DFT results

compound  space group  case  functional  remark  result  expt.
KErO2  R-3m  -  PBEsol  doubtful: the cells may be in different spin or electronic states, so their differences needn't come from the stated change  lattice constant a 3.422 Å; density 6.372 g/cm³; mean distance to the nearest neighbour 2.399 Å; shortest distance from K to its first shell of neighbours 2.760 Å; longest distance from K to its first shell of neighbours 2.760 Å  a = 3.43, c = 18.58 Å (α-NaFeO2 type, X-ray powder diffraction), density 6.25 g/cm³ (α-NaFeO2 type, X-ray density)
SrAu2GeO4  I222  -3% uniaxial strain along [010]  HSE06  -  lattice constant a 5.736 Å; lattice constant b 6.419 Å; lattice constant c 7.281 Å; density 7.659 g/cm³; mean distance to the nearest neighbour 1.935 Å; shortest distance from Au to its first shell of neighbours 2.060 Å  -
GaAlS3  Cmc21  -1.5% biaxial strain in the (010) plane  HSE06+D3  -  lattice constant a 3.537 Å; lattice constant b 18.92 Å; lattice constant c 5.769 Å; density 3.319 g/cm³; mean distance to the nearest neighbour 2.259 Å; shortest distance from Al to its first shell of neighbours 2.339 Å  -
Co2IrNi3Ga2  P-4m2  -0.75% biaxial strain in the (001) plane  r2SCAN  -  lattice constant a 3.655 Å; lattice constant c 7.032 Å; density 11.06 g/cm³; mean distance to the nearest neighbour 2.511 Å; shortest distance from Co to its first shell of neighbours 2.516 Å; longest distance from Co to its first shell of neighbours 2.585 Å  -
Ti8SnGeN4O2  Imm2  -  r2SCAN  -  lattice constant a 3.040 Å; lattice constant b 23.31 Å; lattice constant c 5.261 Å; density 5.902 g/cm³; mean distance to the nearest neighbour 2.183 Å; shortest distance from O to its first shell of neighbours 2.240 Å  -
In3Sb2As  I4/mmm  -  r2SCAN  -  lattice constant a 4.223 Å; lattice constant c 17.89 Å; density 6.903 g/cm³; mean distance to the nearest neighbour 2.902 Å; shortest distance from In to its first shell of neighbours 2.814 Å; longest distance from In to its first shell of neighbours 3.132 Å  -
Ba7Bi3O2  I4/mmm  -  r2SCAN  -  lattice constant a 5.368 Å; lattice constant c 29.58 Å; density 6.312 g/cm³; mean distance to the nearest neighbour 3.017 Å  -
nickel sesquioxide  R-3m  at 4.5 GPa  r2SCAN+rVV10  -  lattice constant a 2.789 Å; lattice constant c 41.25 Å; density 5.929 g/cm³; mean distance to the nearest neighbour 1.837 Å; mean distance from the O site to its 3 nearest neighbours 1.841 Å  Ni2O3 (phase not stated) at ambient pressure: density 4.8 g/cm³
Ru2Ni6Si3Ge  Pm  +0.5% biaxial strain in the (100) plane  r2SCAN  -  lattice constant a 5.541 Å; lattice constant b 3.631 Å; lattice constant c 6.990 Å; density 8.399 g/cm³; mean distance to the nearest neighbour 2.302 Å; shortest distance from Si to its first shell of neighbours 2.237 Å  -
CrAu3  Pm-3m  -  PBEsol  -  lattice constant a 4.041 Å; density 16.17 g/cm³; mean distance to the nearest neighbour 2.858 Å; shortest distance from Cr to its first shell of neighbours 2.858 Å; longest distance from Cr to its first shell of neighbours 2.858 Å  -
MgNi2O4  Fd-3m  -  r2SCAN  -  lattice constant a 8.205 Å; density 4.947 g/cm³; mean distance to the nearest neighbour 1.952 Å  -
Mo2RhCo5  Amm2  -  r2SCAN  -  lattice constant a 4.169 Å; lattice constant b 5.163 Å; lattice constant c 8.864 Å; density 10.26 g/cm³; mean distance to the nearest neighbour 2.507 Å  -
Al2TiO5  Pnnm  at 5 GPa  r2SCAN  -  lattice constant a 7.731 Å; lattice constant b 8.114 Å; lattice constant c 5.779 Å; density 3.331 g/cm³; mean distance to the nearest neighbour 1.813 Å; shortest distance from Ti to its first shell of neighbours 1.773 Å  Al2TiO5 (tielite (pseudobrookite type), Cmcm) at ambient pressure: density 3.73 g/cm³
Cu2In2SiGeSe8  C2  -  r2SCAN  -  lattice constant a 8.234 Å; lattice constant b 10.52 Å; lattice constant c 8.233 Å; density 5.073 g/cm³; mean distance to the nearest neighbour 2.385 Å; β of the conventional cell 90.01 °  -
Pd3Co2In2  C2/m  -1.5% biaxial strain in the (100) plane  PBEsol  -  lattice constant a 8.631 Å; lattice constant b 4.015 Å; lattice constant c 6.018 Å; density 10.73 g/cm³; mean distance to the nearest neighbour 2.528 Å; shortest distance from Pd to its first shell of neighbours 2.607 Å  -
Fr4NaAg3S4  C2/m  at 4 GPa  r2SCAN  -  lattice constant a 15.12 Å; lattice constant b 6.744 Å; lattice constant c 8.409 Å; density 6.254 g/cm³; mean distance to the nearest neighbour 2.718 Å; shortest distance from Fr to its first shell of neighbours 3.409 Å  -
SnGe2SiO8  Cmmm  +0.8% uniaxial strain along [010]  r2SCAN  -  lattice constant a 6.223 Å; lattice constant b 6.387 Å; lattice constant c 5.833 Å; density 6.017 g/cm³; mean distance to the nearest neighbour 1.859 Å; shortest distance from Ge to its first shell of neighbours 1.901 Å  -
FeGeAl  I4mm  -  PBEsol  -  lattice constant a 3.137 Å; lattice constant c 7.848 Å; density 6.686 g/cm³; mean distance to the nearest neighbour 2.506 Å  -
PdSiSe3  C2/m  -1% uniaxial strain along [100]  r2SCAN+rVV10  -  lattice constant a 14.47 Å; lattice constant b 3.582 Å; lattice constant c 9.524 Å; density 5.183 g/cm³; mean distance to the nearest neighbour 2.322 Å; shortest distance from Si to its first shell of neighbours 2.281 Å  -
In3AlP3Sb  Pm  -  r2SCAN  -  lattice constant a 7.287 Å; lattice constant b 4.200 Å; lattice constant c 7.335 Å; density 4.594 g/cm³; mean distance to the nearest neighbour 2.510 Å; β of the conventional cell 109.3 °  -
KCrOsO6  P312  -  r2SCAN  -  lattice constant a 5.119 Å; lattice constant c 5.841 Å; density 4.726 g/cm³; mean distance to the nearest neighbour 1.976 Å  -
Li3TaO4  Pmn21  at 7.5 GPa  HSE06  -  lattice constant a 6.768 Å; lattice constant b 5.765 Å; lattice constant c 4.016 Å; density 5.632 g/cm³; mean distance to the nearest neighbour 1.896 Å; shortest distance from Ta to its first shell of neighbours 1.856 Å  -
Fe3Pt12Al  P4/mmm  +0.75% biaxial strain in the (001) plane  PBEsol  -  lattice constant a 3.898 Å; lattice constant c 15.24 Å; density 18.18 g/cm³; mean distance to the nearest neighbour 2.718 Å; shortest distance from Fe to its first shell of neighbours 2.709 Å; longest distance from Fe to its first shell of neighbours 2.757 Å  -
TiMoTaO6  P-31c  -  r2SCAN  -  lattice constant a 5.130 Å; lattice constant c 8.902 Å; density 6.888 g/cm³; mean distance to the nearest neighbour 1.991 Å  -
AgCO3  R-3c  -  r2SCAN  -  lattice constant a 4.964 Å; lattice constant c 16.03 Å; density 4.891 g/cm³; mean distance to the nearest neighbour 1.489 Å  -
Hf2CoCu3Al2  P3m1  -  r2SCAN  -  lattice constant a 4.132 Å; lattice constant c 7.977 Å; density 9.300 g/cm³; mean distance to the nearest neighbour 2.509 Å; shortest distance from Cu to its first shell of neighbours 2.476 Å; longest distance from Cu to its first shell of neighbours 2.769 Å  -
Ru6Al4SiGe  C2/m  -  r2SCAN  -  lattice constant a 8.409 Å; lattice constant b 5.940 Å; lattice constant c 6.634 Å; density 8.615 g/cm³; mean distance to the nearest neighbour 2.540 Å; β of the conventional cell 108.5 °  -
K4Pt2Te3Se  Cm  +1.6% biaxial strain in the (100) plane  r2SCAN  -  lattice constant a 8.728 Å; lattice constant b 10.35 Å; lattice constant c 7.985 Å; density 5.235 g/cm³; mean distance to the nearest neighbour 2.943 Å; shortest distance from Pt to its first shell of neighbours 2.537 Å  -
sulphur trioxide  P21/c  -  r2SCAN+D3(BJ)  -  lattice constant a 6.034 Å; lattice constant b 4.036 Å; lattice constant c 8.819 Å; density 2.631 g/cm³; mean distance to the nearest neighbour 1.458 Å; β of the conventional cell 109.7 °  a = 6.2, b = 4.06, c = 9.31 Å (X-ray diffraction, on the paper's own axes), density 2.42 g/cm³ (asbestos-like form)
Ti4AgAl5  P4/mmm  +0.8% uniaxial strain along [001]  r2SCAN  -  lattice constant a 2.830 Å; lattice constant c 20.14 Å; density 4.471 g/cm³; mean distance to the nearest neighbour 2.818 Å; shortest distance from Ag to its first shell of neighbours 2.830 Å; longest distance from Ag to its first shell of neighbours 2.846 Å  -
Fe5Pt4Ni  Pmmm  -  PBEsol  -  lattice constant a 2.663 Å; lattice constant b 3.676 Å; lattice constant c 13.23 Å; density 14.34 g/cm³; mean distance to the nearest neighbour 2.564 Å; shortest distance from Ni to its first shell of neighbours 2.540 Å  -
silver(II) hexafluoroantimonate  P-1  -1.6% biaxial strain in the (001) plane  r2SCAN+D3(BJ)  -  lattice constant a 4.995 Å; lattice constant b 5.337 Å; lattice constant c 8.693 Å; density 4.651 g/cm³; mean distance to the nearest neighbour 1.912 Å; shortest distance from Ag to its first shell of neighbours 2.116 Å  AgSb2F12 (P-1): a = 5.224, b = 5.467, c = 8.779 Å (single crystal, single-crystal X-ray diffraction, on the paper's own axes)